Computed values

| crystal | space group | case | observed | method | remark | result |
|---|---|---|---|---|---|---|
| B1 caesium iodide | - | - | CsI (Pm-3m): volume 47.62 Å³/atom (diffraction) | DFT-LDA | - | volume per atom 52 Å³ per atom |
| MoP (molybdenum monophosphide) | P-6m2, No. 187 | at 4 GPa | - | r2SCAN meta-GGA | - | electron-phonon resistivity at 300 K 10 uOhm cm |
| CoNiSi₂ | P4/mmm, No. 123 | - | - | r2SCAN meta-GGA | - | ρλ perpendicular to the c-axis 8.672 10⁻¹⁶ Ω m²; ρ × λ parallel to the c axis 11.62 10⁻¹⁶ Ω m² |
| rocksalt strontium monosulfide | Fm-3m, No. 225 | - | volume 27.14 Å³/atom (diffraction) | DFT (PBEsol) | - | volume per atom 27 Å³ per atom |
| Ba₂ZnN₂ | I4/mmm, No. 139 | - | - | DFT (PBEsol) | doubtful | mh* (harmonic average over directions) 0.653 m0 |
| cubic caesium silver bismuth bromide | - | - | band gap 2.19 eV (elpasolite (double perovskite), powder, indirect) | GLLB-SC | - | theoretical band gap 2.5 eV |
| NaAgCl₂ | P4/mmm, No. 123 | - | - | DFT (PBEsol) | - | GH 13.20 GPa; polycrystalline Young's modulus (Hill) 35.80 GPa; highest zone-center phonon frequency of the computed cell 216.8 cm⁻¹; mixing enthalpy with respect to Fm-3m AgCl and Fm-3m NaCl -2.108 meV/atom; Poisson's ratio νH in the Hill approximation 0.356; isotropic aggregate VP 3.826 km s⁻¹ |
| SrSi | Cmcm | - | volume 27.64 Å³/atom (diffraction) | RPBE | - | volume per atom 29 Å³ per atom |
| hexagonal zinc monosulfide | - | - | volume 19.81 Å³/atom (diffraction) | DFT (PBEsol) | - | volume per atom 19 Å³ per atom |
| ordered Mg₀.₅Hg₀.₅O | P-4m2, No. 115 | - | - | SCAN | - | theoretical band gap 0.2 eV |
| L12 Zr₃Al | - | - | - | DFT (PBEsol) | - | λ 0.401; electron MFP at 300 K 4.871 nm |
| antifluorite sodium monosulfide | Fm-3m, No. 225 | at 3 GPa | - | DFT (PBEsol) | - | Poisson's ratio νH in the Hill approximation 0.295; isotropic aggregate VP 5.785 km s⁻¹; isotropic aggregate VS 3.118 km s⁻¹; θD from the mean sound velocity 374.9 K |
| rocksalt magnesium monosulfide | - | [001] axis strained uniaxially by +2% | - | SevenNet-0 (machine-learned potential) | - | E_strain 1.359 meV/atom; σ (uniaxial, tension positive) 1.179 GPa |
| Ru2GeSi | P4/mmm | - | - | r2SCAN meta-GGA | - | c44 70.87 GPa; Drude plasma energy ħω_p averaged over directions 5.882 eV; bare in-plane plasma frequency ωp,ab 6.182 eV; bare c-axis plasma frequency ωp,c 5.231 eV; mean ρ0 × λ over crystal directions 16.01 10⁻¹⁶ Ω m²; ρλ perpendicular to the c-axis 14.71 10⁻¹⁶ Ω m² |
| ordered Sc₀.₅Ga₀.₅YN₂ | R-3m, No. 166 | - | - | PET-OMat-S (machine-learned potential) | - | GH 62.31 GPa; polycrystalline Young's modulus (Hill) 166.4 GPa; c11 301.2 GPa; c12 125.2 GPa; c13 81.46 GPa; c33 334.6 GPa |
| TaTi₃C₄ | Pm-3m, No. 221 | - | - | DFT (PBEsol) | - | heat of formation -0.9 eV atom⁻¹ |
| tetragonal lithium metaborate | - | (001)-plane biaxial strain: +1.5% | unstrained LiBO2 (P21/c): volume 9.26 Å³/atom (diffraction) | DFT (PBEsol) | - | volume per atom 7 Å³ per atom |
| ordered Sn₀.₅Si₀.₅O₂ | Cmmm, No. 65 | - | - | r2SCAN meta-GGA | - | electron band mass 0.30 m0 |
| YGaN₂ | P3m1, No. 156 | - | - | GW (G0W0 from PBE) | - | theoretical smallest valence-to-conduction band gap at the same k-point 1.829 eV |
| Nb₂CN | P4/mmm, No. 123 | - | - | DFT (PBEsol) | - | density of electronic states g(E) within roughly 0.2 eV on either side of the Fermi level 0.415 states/eV per atom; mean Fermi velocity ⟨vF⟩ 8.342 10⁵ m/s; Drude plasma energy ħω_p averaged over directions 8.492 eV; bare in-plane plasma frequency ωp,ab 8.493 eV; bare c-axis plasma frequency ωp,c 8.491 eV; mean ρ0 × λ over crystal directions 5.760 10⁻¹⁶ Ω m² |
| rutile germanium(IV) oxide | P4₂/mnm, No. 136 | - | bulk modulus 258 GPa (rutile, K' assumed 7) | DFT (PBEsol) | - | bulk modulus B0 229 GPa |
| Rb | Im-3m | at 4 GPa | Rb (Im-3m) at ambient pressure: C11 2.96 GPa (single crystal, 298 K); Rb (bcc, Im-3m) at ambient pressure: shear modulus 0.91 GPa (298 K), Young's modulus 2.35 GPa (298 K), C12 2.44 GPa, Poisson's ratio 0.3; Rb (cubic, Im-3m) at ambient pressure: C44 1.71 GPa (single crystal, 170 K) | PET-OMAD-S (machine-learned potential) | - | GH 4.17 GPa; polycrystalline Young's modulus (Hill) 11.36 GPa; c11 16.68 GPa; c12 12.10 GPa; c44 6.23 GPa; Poisson's ratio νH in the Hill approximation 0.361 |
| Heusler LiNi₂Ge | - | - | - | r2SCAN meta-GGA | - | theoretical band gap 0.0 eV |
| Si₂N₂O (disilicon dinitride oxide) | Cmc2₁, No. 36 | - | - | DFT (PBEsol) | without LO-TO splitting | top zone-centre optical mode 1059 cm⁻¹ |